AgMg2GaS4 (space group Pmn21), temperature: 300
functional: derived from AMSET without the carriers' screening of phonons (r2SCAN's bands fitted to HSE06's, with spin-orbit coupling), and from the phonons' Boltzmann equation (r2SCAN)
p-type zT_max at 600 K with κ_lat extrapolated from 300 K: 0.14

Bi3AsS3 (space group P21/m)
functional: r2SCAN+rVV10
volume: 27 A^3/atom

AgAsO2 (space group C2)
functional: TASK
calculated energy difference ΔE_g between the smallest direct and fundamental band gaps in TASK: 0.22 eV

Ag2CdSiSe3S (space group P1)
functional: HSE
calculated smallest direct gap: 2.04 eV
calculated band gap with SOC: 1.87 eV

TbWC2 (space group Pnma)
functional: r²SCAN
remark: 4f moments left out
net magnetization: 0.0 μB/atom

MgPt3O6 (space group Cmmm)
functional: r2SCAN+U
net magnetization: 0.0 μB/atom

scheelite SrWO4 (space group I41/a)
functional: HSE
aa component of the lattice thermal conductivity tensor at 300 K (phonon Boltzmann equation, DFT-HSE06): 2.60 W/mK
HSE06 phonon thermal conductivity in the b direction at 300 K from Boltzmann transport theory: 2.60 W/mK
c-axis κ_l at T = 300 K obtained by solving the BTE at the HSE06 level: 2.50 W/mK
thermal-conductivity-weighted median phonon mean free path at 300 K from HSE06 BTE calculations: 14.7 nm
average isotopically pure lattice thermal conductivity at 300 K (BTE, HSE06): 2.58 W/mK
HSE06-BTE ratio of four-phonon to total scattering for heat-conducting modes at T = 300 K: 7.4 %
experimental value: thermal conductivity 3.133 W/(m K) (in the basal plane, 303.15 K, laser flash diffusivity with DSC specific heat), thermal conductivity 2.95 W/(m K) (along c, at 303 K, by the laser flash method, on a single crystal)

tolovkite (IrSbS) (space group P213)
functional: HSE06 with spin-orbit coupling where it matters, over all directions
average electron effective mass: 1.41 mₑ

CuFeO3 (space group P2/m)
functional: r2SCAN+U
G-modulus: 82 GPa
elastic modulus: 211 GPa

Ca2(O2)F2 (space group C2/m)
functional: Boltzmann equation in r2SCAN
fractional contribution of intermode tunnelling to κ_ph at T = 300 K from the phonon Boltzmann equation in r2SCAN: 4.34 %
ratio of the largest to the smallest principal lattice thermal conductivity at 300 K calculated with r2SCAN: 1.27
r2SCAN phonon thermal conductivity κ_ph in the direction of poorest heat conduction at 300 K: 8.25 W/mK
mean fractional phonon linewidth ⟨Γ/ω⟩ at T = 300 K from r²SCAN: 1.9 %
directionally averaged lattice thermal conductivity κ_L at 300 K from the r2SCAN phonon BTE: 9.50 W/mK

rock-salt LaTe
functional: r2SCAN+rVV10
plasma frequency ω_p along a: 5.08 eV
ω_p (E ∥ b): 5.08 eV
plasma frequency along the c axis: 5.08 eV
highest Drude plasma frequency along any direction: 5.08 eV

NiAsO3 (space group P1)
functional: Boltzmann equation in r2SCAN+U
relative contribution of phonon coherences to the lattice thermal conductivity at 300 K (BTE, r2SCAN+U): 3.71 %
mean fractional linewidth ⟨Γ/ω⟩ at T = 300 K from the r2SCAN+U phonon Boltzmann equation: 1.95 %

CdAlSbSe (space group I212121), temperature: 300
functional: r2SCAN+rVV10
phonon thermal conductivity along the c axis at 300 K from r2SCAN Boltzmann transport calculations: 1.71 W/mK

rutile VO2
functional: r²SCAN
ΔE_f: -2.6 eV atom⁻¹
experimental value: formation enthalpy -713 kJ/mol (tetragonal)

Li2BaPt (space group Pmmn)
functional: r²SCAN
calculated density: 6.17 g/cc
energy above the convex hull of competing phases: 17 meV atom⁻¹
atomization energy per atom: 3.20 eV atom⁻¹
electronic DOS g(E_F): 0.26 per eV per atom

MgCdGe2P4 (space group I-4)
functional: HSE
calculated smallest direct gap: 2.19 eV
calculated density: 3.79 g/cc
energy above the convex hull of competing phases: -1 meV atom⁻¹